Q: What does r2SCAN meta-GGA give for Sc3Rh2Ge4 in No. 12?
A: The modulus of rigidity is 55.5 GPa, the tensile modulus is 144 GPa, the Poisson's ratio is 0.30, the volumetric mass density is 6.65 g/cm³, the bulk modulus (K) is 114 GPa and the Ranganathan–Ostoja-Starzewski anisotropy index is 0.71.

Task: estimate the r2SCAN meta-GGA result for BaC2O4·H2O in No. 12.
Answer: modulus of rigidity 17.7 GPa, tensile modulus 46.8 GPa, Poisson's ratio 0.33, volumetric mass density 3.45 g/cm³, bulk modulus (K) 42.2 GPa and Ranganathan–Ostoja-Starzewski anisotropy index 2.8

Task: estimate the r2SCAN meta-GGA result for Ca2IrB10 in Pbam.
Answer: modulus of rigidity 118 GPa, tensile modulus 288 GPa, Poisson's ratio 0.22, volumetric mass density 4.63 g/cm³, bulk modulus (K) 173 GPa and Ranganathan–Ostoja-Starzewski anisotropy index 0.68

Task: estimate the r2SCAN meta-GGA result for YCu2Zn5 in No. 71.
Answer: modulus of rigidity 29.9 GPa, tensile modulus 81.2 GPa, Poisson's ratio 0.36, volumetric mass density 7.12 g/cm³, bulk modulus (K) 93.4 GPa and Ranganathan–Ostoja-Starzewski anisotropy index 1.7

Q: What does r2SCAN meta-GGA give for MgZr2Rh3 in P4/mmm?
A: The modulus of rigidity is 35.8 GPa, the tensile modulus is 99.2 GPa, the Poisson's ratio is 0.39, the volumetric mass density is 8.43 g/cm³, the bulk modulus (K) is 145 GPa and the Ranganathan–Ostoja-Starzewski anisotropy index is 6.7.

Q: What does r2SCAN meta-GGA give for LiMg4Os2H13 in P63/mmc?
A: The modulus of rigidity is 47.7 GPa, the tensile modulus is 116 GPa, the Poisson's ratio is 0.22, the volumetric mass density is 4.71 g/cm³, the bulk modulus (K) is 68.4 GPa and the Ranganathan–Ostoja-Starzewski anisotropy index is 0.06.

Task: estimate the r2SCAN meta-GGA result for La5Cu2Al in No. 140.
Answer: modulus of rigidity 14.2 GPa, tensile modulus 38.2 GPa, Poisson's ratio 0.34, volumetric mass density 6.17 g/cm³, bulk modulus (K) 39.9 GPa and Ranganathan–Ostoja-Starzewski anisotropy index 0.13

Task: estimate the r2SCAN meta-GGA result for CaMnRhGe2 in No. 119.
Answer: modulus of rigidity 49.6 GPa, tensile modulus 127 GPa, Poisson's ratio 0.28, volumetric mass density 6.34 g/cm³, bulk modulus (K) 95.0 GPa and Ranganathan–Ostoja-Starzewski anisotropy index 0.12

Q: What does r2SCAN meta-GGA give for Fe2Rh5Pd in I4/mmm?
A: The modulus of rigidity is 117 GPa, the tensile modulus is 302 GPa, the Poisson's ratio is 0.29, the volumetric mass density is 11.2 g/cm³, the bulk modulus (K) is 236 GPa and the Ranganathan–Ostoja-Starzewski anisotropy index is 0.69.

Task: estimate the r2SCAN meta-GGA result for MgRh6Ir in No. 225.
Answer: modulus of rigidity 143 GPa, tensile modulus 363 GPa, Poisson's ratio 0.26, volumetric mass density 12.5 g/cm³, bulk modulus (K) 256 GPa and Ranganathan–Ostoja-Starzewski anisotropy index 0.48

In the lab, CrP4 (C2/c) shows a bulk modulus of 132.3 GPa (powder, X-ray diffraction in a diamond anvil cell).
Task: estimate the r2SCAN meta-GGA result for chromium tetraphosphide in No. 9.
Answer: modulus of rigidity 89.0 GPa, tensile modulus 204 GPa, Poisson's ratio 0.15, volumetric mass density 3.72 g/cm³, bulk modulus (K) 92.3 GPa and Ranganathan–Ostoja-Starzewski anisotropy index 0.83

Q: What does r2SCAN+rVV10 give for MgPTe3 in No. 12?
A: The modulus of rigidity is 14.4 GPa, the tensile modulus is 35.7 GPa, the Poisson's ratio is 0.24, the volumetric mass density is 4.77 g/cm³, the bulk modulus (K) is 20.5 GPa and the Ranganathan–Ostoja-Starzewski anisotropy index is 2.3.